PET-OMat-S (machine-learned potential) predicts that SrAgNiAs2 in I-4m2 has a softest optical mode frequency at q = 0 (negative if unstable) of 36.59 1/cm.

r2SCAN+D3(BJ) predicts that a neutral Sn interstitial in NbSnS4 in P3m1 (24-atom cell) has a largest displacement of a host atom of 0.473 Å.

GGA-PBEsol gives Ag substituting for Au in ScAuSi in P-6m2 (1 in 8) a ΔE_sub of 0.92 eV.

GGA-PBEsol predicts that AgCu2Sn in P-6m2 has an average volume per atom of 17.3 Å³ per atom.

DFT-LDA predicts that a neutral As monovacancy (V_As) (site 2 of 4) in Ga2Al3As4Sb in Cm (30-atom cell, from the pure elements) (remark: doubtful: it includes the strain energy of another functional's geometry) has an E_f of 4.19 eV.

Experimentally, undoped LiF (Fm-3m) has an optical gap of 12.61 eV (at an unstated temperature). GGA-PBEsol predicts that substitutional S on the F site (S_F) in B1 LiF (1 in 16) has a computed maximum gap around the Fermi energy of 6.208 eV and a computed E_gap (HOMO-LUMO) of 0.000 eV.

AM05 predicts that Li9Sb2As in Cmcm has an average volume per atom of 18.4 Å³ per atom.

When Li (bcc, Im-3m) is measured, the Poisson's ratio is 0.36. GGA-PBEsol predicts that Li in Fm-3m has a Poisson's ratio (Hill) of 0.316.

GGA-PBEsol predicts that the (11-20) facet of MgGeN2 in P3m1 (12.8 Å film) has an average nearest-neighbor distance of 1.860 Å, a z_max − z_min of the slab's atomic positions of 11.79 Å and a minimum distance between any two atoms of 1.731 Å.

TPSS gives ZrMoCS in P-6m2 an electronic DOS in a window of about ±0.4 eV centered on the Fermi energy of 0.498 states/eV per atom.

GGA-PBE predicts that neutral Ni on the Co site (Ni_Co) in CoNiSi2 in P21 (32-atom cell) has an electronic DOS in a window of about ±0.4 eV centered on the Fermi energy of 0.362 states/eV per atom.

r2SCAN meta-GGA predicts that the (010) facet of NbW2MoSi8 in Cmmm (11.9 Å film) has an E_vac − EF of 4.53 eV.

PBEsol+D3 gives substitutional Si on the Sb site (Si_Sb) in In3AlSb2As2 in C2 (25% Si) a computed E_gap (HOMO-LUMO) of 0.000 eV.

GGA-PBE gives Mg4Se3S in Pm-3m a highest zone-center phonon frequency of the computed cell of 228.4 1/cm and a ΔH_mix relative to MgS (Fm-3m) and MgSe (Fm-3m) of 16.22 meV per atom.

HSE06 hybrid DFT predicts that WV3S4Te4 in P3m1 has a largest local magnetic moment (spin contribution) of 1.505 μ_B.

GGA-PBE gives Al2AsSb in R3m an average volume per atom of 26.7 Å³ per atom.

WC predicts that a neutral Li interstitial in Al3PAs2 in P3m1 (24-atom cell, from the pure elements) has an E_f of 0.29 eV.

rev-vdW-DF2 gives a freestanding sheet of Ni2SSe in P4mm (1 layer) (remark: doubtful) a cleavage energy Ecl of 0.51 J m-2.

MACE-MPA-0 (machine-learned potential) predicts that V2TaNbS8 in Immm has an enthalpy of formation of -0.82 eV per atom.

PET-MAD-S 1.6 (machine-learned potential) gives the (100) surface of Ti2CN in Pmmn (4.5 Å film) an E_surf of 3.78 J m-2.

PET-MAD-S 1.6 (machine-learned potential) gives the (100) surface of ε-Ag3Sn in Pmmn (4.8 Å film) an E_surf of 0.68 J m-2.

PBE+D3(BJ) predicts that AlBP2 in R3m (remark: doubtful) has a computed maximum gap around the Fermi energy of 0.620 eV and a computed E_gap (HOMO-LUMO) of 0.620 eV.

GGA-PBE predicts that substitutional Zr on the Sc site (Zr_Sc) in rock-salt ScN in Fm-3m (1 in 16) has an electronic DOS in a window of about ±0.4 eV centered on the Fermi energy of 0.070 states/eV per atom.

GGA-PBEsol predicts that Hf2CN in R-3m has an a of 3.218 Å and a c lattice constant of 15.78 Å.